DFT results

Compound  Symmetry  System  Method  Result  measured
BaLuTe$_{2}$Br  P4/mmm  -  PET-MAD-S 1.6 (machine-learned potential)  compression modulus 40 GPa  -
Pt$_{3}$Ni$_{3}$Cd$_{2}$ intermetallic  Pmmm  -  r²SCAN+rVV10  atomic volume 14 A^3/atom  -
vanadium germanide V$_{5}$Ge  Cmmm  -  PET-OMat-S (machine-learned potential)  ΔH$_{f}$ -0.2 eV per atom  -
silicon dioxide (SiO$_{2}$)  P6$_{3}$22  ε_[11$\bar{2}$0] = -0.8%, uniaxial  HSE06  atomic volume 16 A^3/atom  unstrained SiO2 (P3121): volume 12.62 Å³/atom (diffraction)